Simulation summary

1. ordered Sn₀.₃₇₅Ge₀.₆₂₅S₀.₅Se₀.₅, nanosheet, in-plane ε_xx = ε_yy = +2%: DFT-LDA (remark: doubtful) E_vac − E_CBM 4.14 eV
2. La₂BiAlO₆ (space group P4/mmm): r2SCAN meta-GGA E_form -2.55 eV atom⁻¹
3. ordered NiGe₀.₅Si₀.₅ (space group Pmn2₁): r2SCAN meta-GGA density of states within about 0.2 eV of the Fermi energy 0.260 states/eV per atom
4. V₃NbC₄ (space group P4/mmm): MACE-MPA-0 (machine-learned potential) K_0 311 GPa
5. HfZrNbN₃ (space group P3̄m1), (0001)-plane biaxial strain: +3%: GGA-PBEsol unit-cell parameter a 3.263 Å, length of lattice vector c 15.06 Å, crystallographic density D_x 9.675 g/cm³, avg. NN distance r_NN 2.247 Å, smallest first-neighbour distance of nitrogen 2.231 Å, distance from N to its farthest first-shell neighbor 2.310 Å
6. ordered Ba₀.₅Ca₀.₅HfO₃ (space group P4/mmm): r2SCAN meta-GGA volume 13.9 Å³ per atom
7. beta-cristobalite-type GeO₂ (space group I4̄2d): GGA-PBEsol (remark: without LO-TO splitting) ω_max(Γ) 895 1/cm [lab value: GeO2 (rutile, P42/mnm): highest zone-centre phonon 870 cm⁻¹ (B2g Raman)]
8. ordered MgSe₀.₂₅Te₀.₇₅ (space group P3m1), (0001)-plane biaxial strain: +1.5%: GGA-PBE volume 33.0 Å³ per atom
9. WTaSTe₃, nanosheet: DFT-LDA density of states within about 0.2 eV of the Fermi energy 0.450 states/eV per atom
10. Lu8Te (space group P-62m), -3% uniaxial strain along [11-20], other dimensions held: r2SCAN meta-GGA density of states within about 0.2 eV of the Fermi energy 0.836 states/eV per atom, energy relative to the unstrained structure 8.484 meV atom⁻¹, uniaxial stress (tension positive) -3.263 GPa
11. ScAlO₃ (space group R3c): PET-MAD-S 1.6 (machine-learned potential) volume 9.8 Å³ per atom [lab value: ScAlO3 (Pnma): volume 9.30 Å³/atom (283 K, diffraction)]
12. rutile NbO₂: GGA-PBE density of states within about 0.2 eV of the Fermi energy 0.501 states/eV per atom
13. NaTaOH₃ (space group P1̄): WC E_form -0.78 eV atom⁻¹
14. ZnCr₂O₄ (space group I4₁/amd), (001)-plane biaxial strain: +2.25%: LDA+U largest local magnetic moment (spin contribution) 2.442 μB
15. B1 HfN: GGA-PBEsol (remark: without LO-TO splitting) ω_max(Γ) 511 1/cm
16. B2 TiRu (space group Pm-3m): MACE-MPA-0 (machine-learned potential) polycrystalline shear modulus in the Voigt-Reuss-Hill approximation 101.9 GPa, Hill Young's modulus E_H 266.7 GPa, elastic modulus C11 418.4 GPa, elastic modulus C12 138.4 GPa, elastic modulus C44 82.26 GPa, VRH Poisson's ratio 0.308